Simulation summary

Rb3NbS2Te2 [Fmm2, No. 42] | r2SCAN+rVV10 | calculated band-gap energy 1.76 eV
Ta2W2VC5 [I4/mmm], (110) surface, 4.4 Å film | HISS | calculated band-gap energy 0.00 eV
Zr2AlC [R-3m, No. 166] | HSEsol | calculated band-gap energy 0.00 eV
MgPbP2 [I-42d, No. 122] | B3LYP | calculated band-gap energy 1.24 eV
TiSnS3Se [Pm, No. 6], two-dimensional (2D) nanosheet, 1-layer slab | HISS (remark: doubtful: the step to a band edge, which was taken from another method's bands, may not hold here) | calculated band-gap energy 1.50 eV
LiCl, (110) film, about 12 Å thick, with Na for the outermost Li | MS-PBEl | calculated band-gap energy 3.58 eV
TaNi2Te3 [P2_1/m, No. 11] | r2SCAN+rVV10 | calculated band-gap energy 0.00 eV
HfGe2 [Cmcm, No. 63] | WC | calculated band-gap energy 0.00 eV [lab value: band gap = 0 eV (a metal, no gap)]
Ge4C, (11-20)-oriented slab, parent-cubic {110} orientation, with a thickness of about 7 Å | GAM | calculated band-gap energy 0.00 eV
Ti8CuNi2Pt [I4/mmm, No. 139] | HSE06 | calculated band-gap energy 0.00 eV
Ca8Mg2In [Imm2], (100) surface, 8.2 Å film | HSE03 | calculated band-gap energy 0.00 eV
NbAs2 (110) surface [C2/m, No. 12], d_slab = 9.3 Å | MS2 | calculated band-gap energy 0.00 eV [lab value: bulk NbAs2 (C2/m): band gap = 0 eV (a metal, no gap)]